First-principles data

When Ba2TiNbO6 in P4/mmm is calculated with DFT-PBEsol, the density is 6.483 g/cm3, the mean NN distance is 2.170 angstrom, the unit cell dimension a is 4.032 angstrom, the lattice parameter c is 8.056 angstrom and the average of the 6 shortest interatomic distances from the Ti site is 2.016 angstrom.
We ran DFT-PBE on half-Heusler SnPtTi in F-43m and found that its density is 9.958 g/cm3, its mean NN distance is 2.696 angstrom, its unit cell dimension a is 6.225 angstrom and its average of the 4 shortest interatomic distances from the Sn site is 2.696 angstrom. As measured, SnPtTi (F-43m) has a = 6.16 Å (diffraction).
We ran DFT-PBEsol on CSn3O8 in R3m and found that its density is 3.038 g/cm3, its mean NN distance is 1.676 angstrom, its unit cell dimension a is 5.753 angstrom, its lattice parameter c is 28.39 angstrom and its average of the 4 shortest interatomic distances from the Sn site is 1.921 angstrom.
When Ce2NAs in P3m1 is calculated with DFT-PBEsol, the density is 6.126 g/cm3, the mean NN distance is 2.441 angstrom, the unit cell dimension a is 3.969 angstrom, the lattice parameter c is 7.334 angstrom and the average distance from the Ce site to its first coordination shell is 2.356 angstrom.
We ran DFT-r2SCAN on Sr2MgWO6 in Fm-3m (+1.2% biaxial strain in the (001) plane) and found that its density is 6.302 g/cm3, its mean NN distance is 2.110 angstrom, its minimum first-shell distance around O is 1.914 angstrom, its longest O–neighbour distance in the first coordination sphere is 2.077 angstrom and its strain component in the direction normal to (001) is -0.753 %.
When Ni3Pt2RuSi6 in P4mm is calculated with DFT-PBEsol, the density is 9.075 g/cm3, the mean NN distance is 2.344 angstrom, the unit cell dimension a is 3.235 angstrom, the lattice parameter c is 14.62 angstrom and the average of the 6 shortest interatomic distances from the Ru site is 2.488 angstrom.
When Ti2PbCaS6 in P4/mmm is calculated with DFT-PBEsol, the density is 4.308 g/cm3, the mean NN distance is 2.535 angstrom, the unit cell dimension a is 4.686 angstrom, the lattice parameter c is 9.396 angstrom and the average of the 12 shortest interatomic distances from the Ca site is 3.304 angstrom.
When NiPtCu6 in P4/mmm is calculated with DFT-PBEsol, the density is 11.20 g/cm3, the mean NN distance is 2.512 angstrom, the unit cell dimension a is 3.625 angstrom, the lattice parameter c is 7.162 angstrom and the average distance from the Cu site to its first coordination shell is 2.628 angstrom.
When Zr2NTe in Pmm2 is calculated with DFT-PBE, the density is 7.332 g/cm3, the mean NN distance is 2.527 angstrom, the unit cell dimension a is 3.276 angstrom, the unit-cell parameter b is 3.426 angstrom, the lattice parameter c is 6.539 angstrom and the average distance from the Zr site to its first coordination shell is 2.440 angstrom.
We ran DFT-r2SCAN on ordered Sr0.5Ba0.5ZrO3 in P4/mmm and found that its density is 5.739 g/cm3, its mean NN distance is 2.252 angstrom, its unit cell dimension a is 4.176 angstrom, its lattice parameter c is 8.351 angstrom and its average of the 12 shortest interatomic distances from the Ba site is 2.979 angstrom.
We ran DFT-PBE on AlCr4CuTe8 in F-43m (-2.4% uniaxial strain along [110]) and found that its density is 6.004 g/cm3, its mean NN distance is 2.654 angstrom, its minimum first-shell distance around Cu is 2.615 angstrom, its longest Cu–neighbour distance in the first coordination sphere is 2.615 angstrom and its mean strain normal to the load axis is 0.789 %.
We ran DFT-PBEsol on CrNbN2 in P4/mmm (spins alternating (100) planes) and found that its density is 7.449 g/cm3 and its mean NN distance is 2.114 angstrom.